HF·H2O (space group P3) was studied in r2SCAN+rVV10, where its atomic volume equals 8 Å³ per atom. Measurements on H3OF (Pnma) find a volume of 8.03 Å³/atom (diffraction).
GaRhO3 (space group R3c) was studied in DFT (r2SCAN), where its atomic volume equals 10 Å³ per atom.
CaBi2Te4 (space group R-3m) was studied in optB86b-vdW, where its atomic volume equals 34 Å³ per atom.
KAcPo2 (space group P-3m1) was studied in r2SCAN+rVV10, where its atomic volume equals 44 Å³ per atom.
Within r2SCAN+rVV10, K16ZrPb12O4 (space group P-43n) is found to have an atomic volume of 33 Å³ per atom.
PaON (space group P4/nmm) was studied in r2SCAN+rVV10, where its atomic volume equals 13 Å³ per atom.
Within DFT (r2SCAN), MnFe6Rh (space group R-3m) is found to have an atomic volume of 13 Å³ per atom.
Within DFT (r2SCAN), NbTc2Ge (space group P6_3/mmc) is found to have an atomic volume of 16 Å³ per atom.